First-principles data

* tetragonal NbPt2Zn3 (space group P4/mmm): PET-OMat-S (machine-learned potential) mean atomic volume 15.3 A^3/atom
* hexagonal Zr4SiC2S (space group P-6m2): rSCAN mean atomic volume 15.8 A^3/atom
* tetragonal AgCuTl2S4 (space group I-42m): LDA mean atomic volume 22.8 A^3/atom
* orthorhombic LiLa2O3H (space group Immm): PBEsol mean atomic volume 12.1 A^3/atom
* monoclinic Y3In3Bi2O14 (space group C2): SevenNet-0 (machine-learned potential) mean atomic volume 13.9 A^3/atom
* tetragonal MoPtNi2 (space group I-4m2): PBEsol mean atomic volume 12.7 A^3/atom
* hexagonal LaZn2Ga3 (space group P6/mmm): OFR2 mean atomic volume 18.4 A^3/atom
* TiSi (space group Fm-3m): SCAN mean atomic volume 16.4 A^3/atom
* TaMnRu2 (space group P4/mmm): HSE06 mean atomic volume 14.7 A^3/atom
* wurtzite CdS (space group P63mc): PET-OMat-S (machine-learned potential) mean atomic volume 26.2 A^3/atom; vs lab value: volume 25.12 Å³/atom (diffraction)
* γ′-TaCo3, biaxial ε∥ = +1.6%, (111) plane: mBEEF mean atomic volume 11.7 A^3/atom; vs lab value: unstrained TaCo3 (Pm-3m): volume 12.36 Å³/atom (diffraction)
* tetragonal Au2CuSbSe4 (space group I-42m), at a pressure of 1.5 GPa: HSE06 mean atomic volume 25.0 A^3/atom